Computed values

Ni₃PtGeSi₃ [Pm, #6] by SevenNet-l3i5 (machine-learned potential) → G_VRH 46.24 GPa, E_VRH 126.1 GPa
anatase TiO2 [I41/amd], -1% biaxial strain in the (110) plane by RPBE → electron effective mass 0.61 m₀; vs lab value: unstrained TiO2 (anatase, I41/amd): electron mass = 1 m_e (approximate)
niobium monoarsenide (NbAs) [I4₁md, #109] by SevenNet-l3i5 (machine-learned potential) → G_VRH 71.41 GPa, E_VRH 189.0 GPa, c11 269.9 GPa, c12 168.8 GPa, c13 138.6 GPa, c33 203.4 GPa
argutite (germanium(IV) oxide), (001) plane strained biaxially by +1% by HSE06@PBE → calculated electronic band gap 2.88 eV; vs lab value: unstrained GeO2 (rutile, P42/mnm): band gap = 4.68 eV (10 K, optical absorption)
AlPd [Pm3̄m, #221], with the lattice vectors of PdCu by MACE-MPA-0 (machine-learned potential) → B_0 201 GPa
RuFe2Pt [P4/mmm], +1.6% uniaxial strain along [110] by PET-OMat-S (machine-learned potential) → atomic volume 13.3 Å^3/atom
MnPt₂Fe [Pmmm, #47], -1% [010] uniaxial strain by DFT (PBEsol) → longest Pt–X distance (X = first-shell neighbor) 2.759 Å, average lateral strain 0.376 %
Ti₃CN₂ [C2/m, #12], ordered Immm structure by DFT-LDA → calculated electronic band gap 0.00 eV
MgInAlO4 [R3m], at 1.5 GPa by DFT (PBE) → minimum optical phonon frequency ω_min at the Γ point (imaginary modes negative) 117.8 cm^-1, relative permittivity ε_r (electronic contribution, averaged over directions) 3.622, n_∞ (orientational average) 1.903, linear birefringence (e-ray index minus o-ray index) -0.093
IrPtAgAl [P4mm] by DFT (PBE) (remark: without LO-TO splitting) → top zone-centre optical mode 310 cm^-1
Ta₅N₆ [P6₃/mcm, #193] by SevenNet-0 (machine-learned potential) → E_f -1.18 eV atom⁻¹
L12 AuCu3 [Pm-3m], at 4 GPa by PW91 → atomic volume 13.3 Å^3/atom; vs lab value: AuCu3 (Pm-3m) at ambient pressure: volume = 13.08 Å³/atom (diffraction)
lithium osmate (LiOsO₃) [R3̄c, #167], biaxially strained by +3% in the (0001) plane, cell otherwise fixed by PET-OMAD-S (machine-learned potential) → strain energy 20.67 meV per atom, average in-plane stress (tensile positive) 10.68 GPa
AlNbC2 [P-6] by DFT (PBEsol) → density of states N(E) averaged over approximately E_F ± 0.4 eV 0.453 states/eV per atom
Hg2BeTe3 [P3m1] by MACE-MPA-0 (machine-learned potential) → E_f -0.15 eV atom⁻¹
Zn₃Ni₃Ge₂ [Pmm2, #25], under +1.12% shear between [001] and [010] by r2SCAN meta-GGA → avg. NN distance r_NN 2.490 Å, d_min(Ni–first shell) 2.451 Å, longest Ni–X distance (X = first-shell neighbor) 2.764 Å